{"compound": "Cd2SrAs2", "space_group": "P-3m1, no. 164", "method": "PBEsol+D3", "calculated E_g^dir [eV]": 0.286}
{"compound": "C4H7BrINTe2", "space_group": "Cc, no. 9", "system": "under an applied pressure of 9 GPa", "method": "MS-B86bl", "calculated E_g^dir [eV]": 1.613}
{"compound": "Al3BAs3Sb", "space_group": "Amm2, no. 38", "system": "-3% [001] uniaxial strain, lateral dimensions fixed", "method": "DFT (PBEsol)", "calculated E_g^dir [eV]": 0.668}
{"compound": "ilmenite-type zinc metagermanate", "space_group": "R-3, no. 148", "system": "+2.25% [0001]/[1-100] shear strain", "method": "DD-RSH-CAM", "calculated E_g^dir [eV]": 6.030}
{"compound": "CH6N4O4", "space_group": "P21/c", "system": "at 6 GPa", "method": "DD-r²SCANH", "remark": "doubtful: the step to a band edge, which was taken from another method's bands, may not hold here", "calculated E_g^dir [eV]": 4.803}
{"compound": "bismuth selenide", "space_group": "P31c, no. 159", "method": "HSE06 hybrid DFT", "calculated E_g^dir [eV]": 1.311, "observed": "Bi2Se3 (tetradymite, R-3m): band gap 0.27 eV (298 K)"}
{"compound": "C4H12Ag2N4O8Pt", "space_group": "P2_1/c, no. 14", "system": "under an applied pressure of 1 GPa", "method": "HSE06+D3", "calculated E_g^dir [eV]": 2.824}
{"compound": "rutile germanium dioxide", "space_group": "P4_2/mnm, no. 136", "system": "+1% [100] uniaxial strain, lateral dimensions fixed", "method": "GW (G0W0 from PBE)", "calculated E_g^dir [eV]": 3.493, "observed": "unstrained GeO2 (rutile, P42/mnm): optical gap 5.35 eV (direct-allowed transition)"}
{"compound": "Pt2SnS4Se2", "space_group": "P3m1, no. 156", "system": "-0.75% equibiaxial strain in (0001)", "method": "r²SCANh", "calculated E_g^dir [eV]": 1.758}
{"compound": "TiRbPO5", "space_group": "Pna2_1, no. 33", "method": "DD-r²SCANH", "calculated E_g^dir [eV]": 6.006, "observed": "optical gap 3.22 eV (along c, polarized transmission)"}
{"compound": "CaSrSb4O8", "space_group": "Cm, no. 8", "method": "HSE06+D3(BJ)", "calculated E_g^dir [eV]": 4.118, "median energy of optical transitions [eV]": 7.947}
{"compound": "CsB3S5", "space_group": "P1, no. 1", "method": "r²SCAN50", "calculated E_g^dir [eV]": 6.193}